[r2SCAN+rVV10] LaS (P6₃/mmc): calculated VBM–CBM gap = 0.00 eV; vs measured: LaS (Fm-3m): band gap = 0 eV (a metal, no gap)
[r2SCAN] TiIrGe (P6̄2c): density of states at the Fermi level = 0.42 per eV per atom
[r2SCAN] LaFeCuC (P4/nmm): maximum local spin magnetic moment μ_spin within a sphere = 1.36 μB
[HSE06] Na₃AlO₃ (P2₁/c): calculated smallest direct gap = 4.52 eV, calculated band gap in the presence of spin-orbit coupling = 4.47 eV
[r2SCAN] Sr₂MgPd₄Ga₃ (P4̄m2): reflectivity (450 nm) = 53 %, reflectivity (550 nm) = 67 %, reflectivity (633 nm) = 71 %, reflectivity (650 nm) = 72 %
[r2SCAN] Hf₆ZnBi₂ (P6̄2m): optical absorption per unit volume of a small spherical particle in water between 400 and 700 nm = 13 μm²/μm³, optical absorption per unit volume of a small spherical particle in water between 700 and 1350 nm = 4.4 μm²/μm³
[r2SCAN] La₃Al₂Ge₄ (C2/m): spectral position of the reflectivity minimum = 450 nm, reflectance at the dip minimum = 42 %
[r2SCAN] SrYAu₂ (P4/mmm): spectral position of the reflectivity minimum = 480 nm, reflectance at the dip minimum = 29 %
[r2SCAN] Ag₂CdGaF₈ (P2/m): magnetic moment = 0.08 μ_B/atom
[r2SCAN+rVV10] Rb₂ZnU₃S₈ (R3m): fully spin-polarised energy range at the top of the valence band = 1.66 eV, fully spin-polarised energy range at the bottom of the conduction band = 0.90 eV
[r2SCAN] Ni₂GaAl₄ (R3̄m): lightness in the CIE L*a*b* color space = 75, color coordinate a* = 7, colour coordinate b* = 4, chroma (C*_ab) = 8
[r2SCAN] Sc₄Ag₃ (I4/mmm): formation energy from the elements = -0.19 eV/atom